| Formula | Space group | Method | Remark | Formation energy [eV/atom] | observed |
|---|---|---|---|---|---|
| TiSn3O8 | C222 | DFT-PBE | - | -1.94 | - |
| GaAlO3 | R32 | DFT (LDA) | doubtful: it includes the strain energy of another functional's geometry | -2.74 | - |
| VSe2O6 | P2_1/c | PBE+U | - | -1.66 | - |
| Ge2VBiS5 | P3m1 | SevenNet-0 (machine-learned potential) | doubtful: it includes the strain energy of another functional's geometry | -0.31 | - |
| Sr3PbTi2O9 | P4/mmm | DFT-PBE | - | -2.58 | - |
| ZnTiCl6 | R-3 | DFT-PBEsol | - | -1.36 | - |
| W3SeO12 | Pmmm | DFT-PBE | - | -1.58 | - |
| defect chalcopyrite HgGa2Te4 | - | r2SCAN+rVV10 | - | -0.34 | - |
| ordered Sn0.25Si0.25Ge0.5 | Pmm2 | DFT-PBEsol | - | 0.23 | - |
| HfSiO4 | C2 | DFT-r2SCAN | doubtful: it includes the strain energy of another functional's geometry | -3.29 | HfSiO4 (I41/amd): formation enthalpy -2050 kJ/mol (powder, 298 K, drop solution calorimetry) |
| CsInSe3 | P21/c | r2SCAN+D3(BJ) | doubtful: it includes the strain energy of another functional's geometry | -0.88 | - |
| CoSi | Fm-3m | DFT-PBE | - | 0.09 | CoSi (FeSi type, P213): formation enthalpy -24 kcal/mol |